Computed values

compound, symmetry, system, method, cell volume per atom [Å3/atom], lab value
LaW2SiGeC, "P4mm, no. 99", -, rev-vdW-DF2, 16.8, -
ordered Mg0.75Cd0.25O, "P3m1, no. 156", -, PET-OMAD-S (machine-learned potential), 13.0, -
RbGaTe2, "I4/mcm, no. 140", -, SevenNet-0 (machine-learned potential), 35.9, -
Ga2In4N3As3, "Pmm2, no. 25", -, DFT-PBEsol, 19.5, -
CsNaPdH2, "I4mm, no. 107", +0.75% equibiaxial strain in (001), MACE-MPA-0 (machine-learned potential), 23.1, -
BaInBi, "P3m1, no. 156", -, DFT (LDA), 34.8, -
Rb2SrCaAs2, "P-4m2, no. 115", -, rev-vdW-DF2, 37.7, -
Ra2AuInO4, P4/mmm, +1.5% biaxial strain in the (110) plane, PET-MAD-S 1.6 (machine-learned potential), 19.7, -
PtFe3, R-3m, -, HSE12s, 13.9, PtFe3 (Pm-3m): volume 14.49 Å³/atom (diffraction)
Ni3In, "I4/mmm, no. 139", -, DFT (LDA), 12.0, -
CdAlSiN3, "P21, no. 4", -3% equibiaxial strain in (100), hybrid DFT (HSE06), 10.9, -
Rb2TlI3, "Immm, no. 71", +1.5% equibiaxial strain in (001), PET-OMat-S (machine-learned potential), 50.9, -